* SnSSe (P21/m): revPBE+D3(BJ) calculated smallest direct gap 0.934 eV
* AlBAs2 (R3m), (11-20) face, 9.3 Å film: HSE calculated smallest direct gap 1.564 eV
* ordered Si0.5Ge0.25Sn0.25 (P3m1), (11-20) face, 6.1 Å film, hydrogen-capped: GGA-PBEsol calculated smallest direct gap 2.083 eV
* GaScO3 (C2/m): HSE calculated smallest direct gap 5.104 eV
* ordered Sc0.5Al0.5N (C2/m), (010) face, 7.6 Å film: BLYP calculated smallest direct gap 0.805 eV
* InGa3Se4 (Cm), sheet, 2 layers: HSE06@PBE calculated smallest direct gap 2.007 eV
* chalcopyrite silver indium diselenide (I-42d), (110) face, 6.6 Å film: HSEsol calculated smallest direct gap 2.248 eV; vs experiment: bulk AgInSe2 (chalcopyrite, I-42d): band gap = 1.23 eV
* alpha-GeSe (Pnma), sheet, 2 layers: rev-vdW-DF2 calculated smallest direct gap 0.991 eV; vs experiment: GeSe (Pnma): smallest direct gap = 1.52 eV (nanostructure, 4 layers, diffuse reflectance)
* Cs3Rb3Cl3IBr2 (Cmm2), (010) surface, 8.7 Å film: r²SCAN calculated smallest direct gap 4.722 eV
* InGaSeTe (Cm): GLLB-SC calculated smallest direct gap 0.764 eV
* wurtzite MgTe (P63mc), (11-20) surface, 11.4 Å film: HSE calculated smallest direct gap 3.461 eV; vs experiment: bulk MgTe (β, wurtzite, P63mc): band gap = 3.49 eV (direct)
* MgO (magnesia), (110) face, 13.4 Å film: HSE06@PBE calculated smallest direct gap 3.729 eV; vs experiment: bulk MgO (NaCl type, Fm-3m): band gap = 8.0 eV
* WZ indium(III) phosphide: PBE+D4 calculated smallest direct gap 0.616 eV; vs experiment: InP (P63mc): band gap = 1.42 eV (nanostructure, 300 K, photoluminescence)
* ordered In0.6Al0.4P (R3m): AM05 calculated smallest direct gap 1.276 eV; vs experiment: In0.6Al0.4P (alloy, P63mc): band gap = 2.23 eV (nanostructure, 300 K, photoluminescence)
* wurtzite cadmium telluride (P63mc), (11-20) face, 13.8 Å film: HSE06@PBE calculated smallest direct gap 2.074 eV; vs experiment: CdTe (P63mc): band gap = 1.47 eV (film, UV-Vis absorption)
* GaP (gallium(III) phosphide), (110) face, 17.3 Å film: HSE06@PBE calculated smallest direct gap 2.397 eV; vs experiment: bulk GaP (F-43m): smallest direct gap = 2.77 eV (298 K, spectroscopic ellipsometry)
* Zr2SnPtS8 (C2/m), free-standing 2D crystal, 1 layer: PBE0@PBE calculated smallest direct gap 2.491 eV
* Ta2O5 (tantala) (Cmmm), (010) face, 19.7 Å film: GGA-PBEsol calculated smallest direct gap 1.873 eV; vs experiment: bulk Ta2O5 (Amm2): band gap = 4.0 eV (powder, diffuse reflectance)
* GaAlO3 (R-3), (10-11) face, 8.1 Å film: HSE06@PBE calculated smallest direct gap 4.393 eV; vs experiment: GaAlO3 (alloy, R-3c): band gap = 6.45 eV (film, XPS energy-loss onset)
* Pb6SeS5 (C2/m), (010) face, 19.2 Å film: r²SCAN calculated smallest direct gap 0.510 eV
* ordered Cd0.5Zn0.5F2 (Cmmm): r²SCAN calculated smallest direct gap 3.628 eV
* alpha-cristobalite silicon dioxide, (001) face, 5.3 Å film: HSE06@PBE calculated smallest direct gap 5.325 eV; vs experiment: bulk SiO2 (P42/mnm): optical gap = 8.75 eV (single crystal, 290 K, optical absorption threshold)
* As2Sb2SeTe5 (Pm): PBE+D3 calculated smallest direct gap 0.265 eV
* SiTe2 (silicon ditelluride) (I-42d), (110) face, 6.7 Å film: PBE0@PBE calculated smallest direct gap 2.352 eV